Crystal  Space group  Case  experiment  Method  Remark  Result
oxygen vacancy in amorphous indium–gallium–zinc oxide (In:Ga:Zn atomic ratio 1:1:2)  -  realization no. 7 of the 162-atom cell, electron chemical potential at the CBM, atomic reference ½O₂  -  HSE06 (relaxed in HSE06)  a learned potential made the glass; not checked against measurements; corrected for the glass's own relaxation  combined formation (lowest) and long-range migration energy, E_f + E_b, in the +2 charge state 3.95 eV
the gas-phase reaction SiMe3Cl → SiMe3 + Cl  -  -  -  a collision-limit estimate on ωB97M(2)//PBE0-D3(BJ)  not checked against measurements  log10 of an upper bound on the high-pressure rate constant in s⁻¹ at 200 °C -37.4; log10 of an upper bound on the high-pressure rate constant in s⁻¹ at 300 °C -27.9; log10 of an upper bound on the high-pressure rate constant in s⁻¹ at 400 °C -21.3
aqueous [Ru(NH3)2(OH)(H2O)3]²⁺  -  octahedral, doublet  -  ωB97M-V/SMD//B3LYP-D4 with no outer waters  -  intrinsic atomic orbital (IAO) charge of the Ru atom 1.28 e; mean q_IAO per NH₃ ligand 0.32 e; average IAO charge per water ligand 0.18 e; IAO partial charge of the OH ligand -0.46 e; IAO charge on the most positive H 0.446 e; electron spin population at the ruthenium centre 0.87
reaction RuF* → Ru* + F* on Ru(0001) precovered with 9.8 NH per nm²  -  supercell area of 1.02 nm²  -  rev-vdW-DF2  the barrier may be too high, as the path starts above the reactants' lowest state  Ru-F bond length in the transition state (breaking bond) 2.17 Å; magnitude of the TS imaginary frequency with the slab atoms held fixed 122 cm^-1; net adsorbate charge at the transition state from Bader analysis -0.01 e; change in forward activation energy on including zero-point energy -0.02 eV
gas-phase dissociative ionization e⁻ + GeMe(OMe) → Ge(OMe) + CH3⁺ + 2 e⁻  -  -  -  PBE0-D3(BJ)//ωB97X-D3(BJ)  not checked against measurements  thermodynamic energy threshold E_thr at 0 K 12.72 eV
amorphous TiO₂ surface bearing 4.1 OH groups per nm²  -  reaction O-[C6H11]* + MoO2Cl2 → O-MoOCl2(O[C6H11])* at a full inhibitor layer of 3-hexyne (bound by hexyne + H* → C6H11*; 2.7 per nm²), surface cell area 1.46 nm²  -  r2SCAN+rVV10  not checked against measurements; one patch of a glass that a learned potential made  reaction energy to the adsorbed products, relative to the separated reactants -0.59 eV
amorphous Ga-Zn oxide (Ga:Zn = 5:1)  -  O vacancy (charge +1; the missing O was bonded to 2 Ga and 1 Zn; nearest metals Ga at 1.5 Å, Zn at 2.3 Å, Ga at 2.4 Å, Ga at 3.0 Å and Zn at 3.5 Å)  -  r2SCAN meta-GGA  not checked against measurements; a learned potential made the glass; this form is never the stable one in HSE06  standard deviation of the full EPR spectrum due to In, Ga and H hyperfine splittings 112.0 mT; rms width of the whole ESR spectrum from In, Ga and H hyperfine coupling with the dominant nucleus omitted 3.0 mT; spin participation ratio (as a fraction of a cell of about 170 atoms) 0.025
amorphous phase of In-Ga-Zn-O with 10:1:1 cation stoichiometry  -  O atom (bonded to 2 In, 1 Ga and 1 Zn at 1.97 to 2.21 Å), sample 2, generated by quenching, no defect introduced  -  r2SCAN meta-GGA  such values missed their lab check; a learned potential made the glass  C_Q (e²qQ/h) of ¹⁷O -3.12 MHz; asymmetry η_Q of the quadrupole coupling tensor 0.81
the gas-phase dissociative ionization e⁻ + RhHF2 → RhF2⁺ + H + 2 e⁻  -  -  -  r2SCAN-D4//ωB97X-D3(BJ)  not checked against measurements  thermodynamic energy threshold E_thr at 0 K 12.90 eV
TeO₂(OH)₄²⁻ (aq)  -  singlet with an octahedral ligand arrangement  -  B3LYP-D4/C-PCM with no outer waters  -  O–H bond length of the H with the most positive partial charge 0.972 Å; zero-point vibrational energy 150.8 kJ/mol; CN_Te 6
free-standing (110) slab of polar orthorhombic (Pca21) HfO₂ with 8 cation layers  -  c-axis polarization, 3 H₂O added to each side of the slab, in-plane cell area 36 Å²  -  one-shot HSE06 on r2SCAN+rVV10 orbitals and geometries  not checked against measurements; sensitive to the arrangement of H  ionisation potential shift relative to the clean slab (measured from the bulk valence band maximum, averaged over the two faces) -0.43 eV
amorphous Al2O3 with 7.2 OH per nm²  -  surface Al atom (bonded to 5 O, and to O of the adsorbate; 1.8 Å below the adsorbate-free surface's top heavy atom) beside intact adsorbed Ti(OMe)4, coverage 0.90 per nm²  -  PBEsol ΔSCF on r2SCAN+rVV10 geometries  its lab check passed, but had no case like this; one small patch, and a learned potential made the glass; the surface is metastable, as it has a lower form  Al 2p3/2 chemical shift referenced to the substrate's own Al 2p3/2 line 0.72 eV
decomposition of adsorbed Al(CH₃)Br₂ to adsorbed AlBr₂ and adsorbed CH₃ on the W(110) surface  -  -  -  harmonic transition-state theory on r2SCAN+rVV10//rev-vdW-DF2  the same calculation in rev-vdW-DF2 missed its lab check on barriers; a bond is so stretched that an adsorbate may be little more than its pieces; only an estimate, as no saddle converged; a reactant or product has no intact minimum  log10 of the reverse reaction rate per site in s⁻¹ at unit coverages and 300 °C -10.4
amorphous In-Zn oxide (In:Zn = 1:5)  -  Zn atom (bonded to 4 O at 1.92 to 2.09 Å), defect-free, quenched sample 1  -  r2SCAN meta-GGA  such values missed their lab check; a learned potential made the glass  zinc-67 quadrupolar coupling C_Q 16.9 MHz; asymmetry η_Q of the quadrupole coupling tensor 0.78
bare Rh(111) surface  -  reaction MoF6 → MoF5* + F* (dissociative adsorption), 0.99 nm² supercell  -  transition-state theory on r2SCAN+rVV10  this method missed its lab check on barriers; r2SCAN+rVV10's magnetism here may be an artefact  log10 of the rate coefficient in s⁻¹ for crossing the barrier out of the adsorbed state at 100 °C 7.5; log10 of the rate coefficient in s⁻¹ for crossing the barrier out of the adsorbed state at 200 °C 8.4; log10 of the rate coefficient in s⁻¹ for crossing the barrier out of the adsorbed state at 300 °C 8.9; log10 of the rate coefficient in s⁻¹ for crossing the barrier out of the adsorbed state at 400 °C 9.3
the gas-phase ion-pair formation e⁻ + IrH3 → IrH2⁺ + H⁻ + e⁻  -  -  -  B2GP-PLYP-D3(BJ)//ωB97X-D3(BJ)  not checked against measurements  thermodynamic energy threshold E_thr at 0 K 11.42 eV
atomic Si overlayer on the Al-terminated (001) plane of theta-phase CuAl₂  -  supercell area of 1.46 nm²  -  rev-vdW-DF2  at best metastable in rev-vdW-DF2  Φ at 16.4 adsorbates per nm² 4.60 eV; average QTAIM (Bader) charge per adsorbate at 16.4 nm⁻² -0.33 e; Φ at 17.8 adsorbates per nm² 4.60 eV; average QTAIM (Bader) charge per adsorbate at 17.8 nm⁻² -0.30 e
HfF4  C2/c  -  volume 11.89 Å³/atom (diffraction)  rev-vdW-DF2  has imaginary modes  volume per atom 12.2 Å³/atom
(101̄0)-oriented LaCl₃ surface  -  reaction LaH3* → La vacancy + LaH3(g) at a top La atom (originally bonded to 8 Cl), 1.96 nm² supercell  -  rev-vdW-DF2//r2SCAN+rVV10  not checked against measurements  desorption energy of the etching product 5.22 eV
a-InZnO (In:Zn = 1:1)  -  In atom (with a share of the trapped electrons; neighbours O at 2.13, 2.18, 2.21, 2.22 and 2.62 Å; nearest metal In at 2.93 Å; 2.56 Å from the defect) at interstitial H (charge -1; as a hydroxyl; nearest metals Zn at 2.5 Å, In at 2.6 Å, In at 2.7 Å, Zn at 2.8 Å and In at 2.8 Å)  -  r2SCAN ΔSCF  not checked against measurements; a learned potential made the glass; it may ionize in a larger cell; metals trap two of the electrons, and in HSE06 such forms are almost never as stable as charge +1; includes a lasting rearrangement of the glass; without the cell's charged background, about 0.2 eV higher per unit of positive charge  E_B(In 3d) − ⟨E_B(In 3d, defect-free film)⟩ -0.31 eV
tantalum hemicarbide (Ta₂C)  P3̄m1  interstitial Ru  -  r2SCAN meta-GGA  -  Ru Bader charge -1.82 e; magnetic moment on the Ru atom 0.0 Bohr magnetons; trace of the relaxation volume tensor 21.2 Å^3; minimum Ru-Ta distance 2.40 Å; minimum Ru-C distance 2.50 Å
P42/nmc tetragonal HfO₂ containing 3.12% yttrium and 3.12% tantalum on the metal sites  -  stress-free, Hf₃₀YTaO₆₄ SQS supercell, one configuration  -  DFT (PBEsol)  the same calculation in r2SCAN+rVV10 missed its lab check  ΔE relative to the polar Pca2_1 phase 67.3 meV per formula unit
[Ni(CH₂N₅)(OH)(H₂O)₄] (solvent: water)  -  octahedral, triplet, ligand bound by 1 ring N; ligand, in any protonation state: 5-aminotetrazolate  -  ωB97M-V/SMD//B3LYP-D4 with no outer waters  -  Wiberg bond index between Ni and the ring N of the ligand 0.21; WBI of the Ni–O(hydroxide) bond 0.28; Wiberg index of the nickel–water bond 0.14
Al at the coincidence interface of Cu(111) with Ta-terminated rock-salt TaN(111)  -  one solute atom per 0.72 nm², matched at 13:9 surface cells, rotated by 13.9°, TaN strained by -2.3% and -2.3%  -  DFT (PBEsol)  the same calculation in r2SCAN missed its lab check; an idealized interface, with no sites tried inside the TaN; the partner has distorted; the conductor would break within itself first  free-surface minus interface segregation energy per solute atom (Rice-Wang, negative = embrittling), with the solute on the Cu fracture surface -0.06 eV
bare AlN(10-10)  -  band of the Si-N stretch of N bonded to three Al and Si (mixed with the skeletal bend at Al bonded to four N; one mode per cell) at the reacting site after the step SiMe3(NMe2) → SiMe3* + NMe2*, 0.9 nm² surface cell  -  DFT (PBEsol)  not checked against measurements; the product may have lower forms  infrared intensity I_⊥ (per cell, field perpendicular to the surface plane) 42 km/mol
gaseous Mg(allyl)2  -  name: bis(allyl)magnesium  -  ωB97M-V//ωB97X-D3(BJ)  -  Mg 3s weight in the excess-electron MO of the rearranged anion 49 %; C 2p weight in the excess-electron MO of the rearranged anion 18 %; C 2s weight in the excess-electron MO of the rearranged anion 4 %; residual weight of the rearranged anion's excess-electron orbital after projection onto the occupied free-atom shells 29 %; ⟨r²⟩^(1/2) of the extra electron's orbital in the rearranged anion 2.7 Å
tetragonal (P42/nmc) HfO2 with Si on 12.5% of the cation sites, with the dopants filling adjacent cation planes in turn, normal to the polar phase's c axis  -  stress-free, Hf28Si4O64 cell  -  DFT-LDA  not checked against measurements; the tetragonal cell is distorted, and is tetragonal only on average  shortest lattice parameter of the pseudocubic cell 4.953 Å; intermediate pseudo-cubic cell parameter 4.957 Å; longest pseudocubic lattice parameter 5.149 Å
Y-doped t-ZrO₂ (P42/nmc, 6.25% cation substitution, 1.56% of O sites vacant for charge compensation, dopants filling successive cation planes normal to the polar-phase c axis)  -  variable-cell relaxation to zero stress, Zr₃₀Y₂O₆₃ supercell  -  r2SCAN+rVV10  not checked against measurements  polycrystalline bulk modulus in the Hill approximation 192 GPa; Hill average of the shear modulus, μ_H 79 GPa
free-standing (111) slab of polar orthorhombic (Pca21) ZrO₂ with 4 cation layers  -  P_s along c, 1 × (F⁻ adsorbed on the + face, F replacing O on the − face) per cell of area 46 Å²  -  r2SCAN+rVV10  not checked against measurements  mean cation–O bond length for 4-coordinate O on the positively polarized surface 2.19 Å; mean Bader partial charge on oxygen atoms bridging 4 cations at the face toward which the polarization points -1.35 e
a free-standing (11-20) film of 8 cation layers cut from hexagonal (P-3m1) La2O3  -  indexed on a 3.9 × 3.9 × 6.1 Å cell, bare  -  HSE06 on r2SCAN+rVV10 geometries  not checked against measurements  surface energy per unit area (mean of both faces) 1.04 J m-2; energy relative to the bulk hexagonal (P-3m1) phase 336.2 meV per cation; abs. face-to-face vacuum-level offset 0.01 eV
bare Cu(110)  -  etch step HF(g) → F (on 2 Cu) + H (on 3 Cu) (HF breaking its H-F bond), 1.08 nm² cell  -  transition-state theory on rev-vdW-DF2//r2SCAN+rVV10  not checked against measurements  common logarithm of the reaction frequency per free site in s⁻¹ at 25 °C, gas supplied at 1 Torr 1.9; common logarithm of the reaction frequency per free site in s⁻¹ at 250 °C, gas supplied at 1 Torr 2.5; common logarithm of the reaction frequency per free site in s⁻¹ at 600 °C, gas supplied at 1 Torr 3.0; log10 of the unimolecular rate constant in s⁻¹ at 25 °C, adsorbed state to transition state 7.4; log10 of the unimolecular rate constant in s⁻¹ at 250 °C, adsorbed state to transition state 9.3
step in which adsorbed IrF₆ and adsorbed B react to give adsorbed IrF₅ and adsorbed BF on Ir(211)  -  -  -  harmonic transition-state theory on r2SCAN+rVV10//rev-vdW-DF2  the same calculation in rev-vdW-DF2 missed its lab check on barriers  log10 of the forward rate coefficient in s⁻¹ per surface site at 200 °C, for unit coverages of the reactants 1.6; log10 of the forward rate coefficient in s⁻¹ per surface site at 300 °C, for unit coverages of the reactants 3.5; log10 of the forward rate coefficient in s⁻¹ per surface site at 400 °C, for unit coverages of the reactants 4.9; log10 of the reverse reaction rate per site in s⁻¹ at unit coverages and 300 °C -20.0